{"formula": "fcc copper", "lab value": "volume = 11.81 Å³/atom (diffraction)", "xc": "DFT (PBEsol)", "volume [Å³/atom]": 11}
{"formula": "Be₃ZnSSe₃", "sg": "R3m", "xc": "MACE-MPA-0+D3(BJ) (machine-learned potential)", "volume [Å³/atom]": 18}
{"formula": "In₂GaAl₃As₆", "sg": "Cm", "xc": "optB88-vdW", "volume [Å³/atom]": 26}
{"formula": "Ta₃ReS₄Te₄", "sg": "Pm", "xc": "PBE+D3(BJ)", "volume [Å³/atom]": 22}
{"formula": "Cs₂AgInBr₃Cl₃", "sg": "Fmm2", "xc": "PET-OMat-S+D3(BJ) (machine-learned potential)", "volume [Å³/atom]": 31}
{"formula": "3R-MoS2", "sg": "R3m", "lab value": "volume = 17.68 Å³/atom (diffraction)", "xc": "PBE+D3(BJ)", "volume [Å³/atom]": 17}
{"formula": "CrB-type calcium monosilicide", "lab value": "volume = 24.22 Å³/atom (diffraction)", "xc": "DFT (PBE)", "volume [Å³/atom]": 24}
{"formula": "Nb2SiN", "sg": "Amm2", "xc": "DFT (r2SCAN)", "volume [Å³/atom]": 14}
{"formula": "ordered Cs₀.₂₅Na₀.₇₅", "sg": "P4/mmm", "xc": "DFT (PBEsol)", "volume [Å³/atom]": 51}
{"formula": "lithium zinc antimonide (LiZnSb)", "sg": "F-43m", "xc": "DFT (r2SCAN)", "volume [Å³/atom]": 21}
{"formula": "PbMg₅TeSSe₄", "sg": "Cm", "xc": "DFT (r2SCAN)", "volume [Å³/atom]": 29}
{"formula": "Ge₃C₂", "sg": "Cm", "xc": "DFT (PBE)", "volume [Å³/atom]": 14}
{"formula": "La₄Sn₂Pb", "sg": "I-42d", "xc": "MACE-MPA-0 (machine-learned potential)", "volume [Å³/atom]": 34}
{"formula": "Ta₃Mn₃Sn₂", "sg": "P-6m2", "xc": "DFT (PBEsol)", "volume [Å³/atom]": 16}
{"formula": "monoclinic gallia", "lab value": "volume = 10.44 Å³/atom (273 K, diffraction)", "xc": "MACE-MPA-0 (machine-learned potential)", "volume [Å³/atom]": 11}
{"formula": "ordered Sn₀.₅Ge₀.₅O₂", "sg": "Pc", "xc": "DFT (PBEsol)", "volume [Å³/atom]": 17}
{"formula": "AlNi", "sg": "C2/m", "lab value": "AlNi (Pm-3m): volume = 11.96 Å³/atom (diffraction)", "xc": "DFT (PBEsol)", "volume [Å³/atom]": 13}
{"formula": "Si₂CGe", "sg": "Pmn2₁", "xc": "MACE-MPA-0 (machine-learned potential)", "volume [Å³/atom]": 15}
{"formula": "NaGe₂N₃", "sg": "Cmc2₁", "xc": "DFT (PBEsol)", "volume [Å³/atom]": 12}
{"formula": "Ni₆Al₂In₇", "sg": "R3", "xc": "PET-OMat-S (machine-learned potential)", "volume [Å³/atom]": 17}
{"formula": "zinc diarsenide (ZnAs₂)", "sg": "I4₁22", "lab value": "ZnAs2 (P21/c): volume = 23.29 Å³/atom (diffraction)", "xc": "DFT (PBEsol)", "volume [Å³/atom]": 21}
{"formula": "zinc-blende Si₀.₅Ge₀.₅", "xc": "DFT (r2SCAN)", "volume [Å³/atom]": 21}
{"formula": "iron palladium (FePd)", "sg": "R-3m", "xc": "MEAM (force field)", "volume [Å³/atom]": 14}
{"formula": "GeSiO4", "sg": "C2221", "xc": "SevenNet-0 (machine-learned potential)", "volume [Å³/atom]": 15}
{"formula": "Li₃GaIn₂O₆", "sg": "C2/m", "xc": "DFT (PBE)", "volume [Å³/atom]": 11}
{"formula": "CsKMg₂F₆", "sg": "Fm-3m", "xc": "DFT (PBEsol)", "volume [Å³/atom]": 14}
{"formula": "barium aluminum tantalate (Ba₂AlTaO₆)", "sg": "P4/mmm", "xc": "DFT (PBE)", "volume [Å³/atom]": 13}
{"formula": "SnSiSe4", "sg": "P21/c", "xc": "DFT (PBEsol)", "volume [Å³/atom]": 23}
{"formula": "Bi₃SbSe₃Te₃", "sg": "Cm", "xc": "PBE+D3(BJ)", "volume [Å³/atom]": 30}
{"formula": "RbAu₅", "sg": "P6/mmm", "lab value": "volume = 21.29 Å³/atom (diffraction)", "xc": "DFT (r2SCAN)", "remark": "doubtful: the k-mesh, or the interpolation on it, may be too coarse", "volume [Å³/atom]": 22}
{"formula": "Zr₂CN", "sg": "P4/mmm", "xc": "PET-OMat-S (machine-learned potential)", "volume [Å³/atom]": 13}
{"formula": "Ca₃La₃CdPb", "sg": "R-3m", "xc": "SevenNet-l3i5 (machine-learned potential)", "volume [Å³/atom]": 33}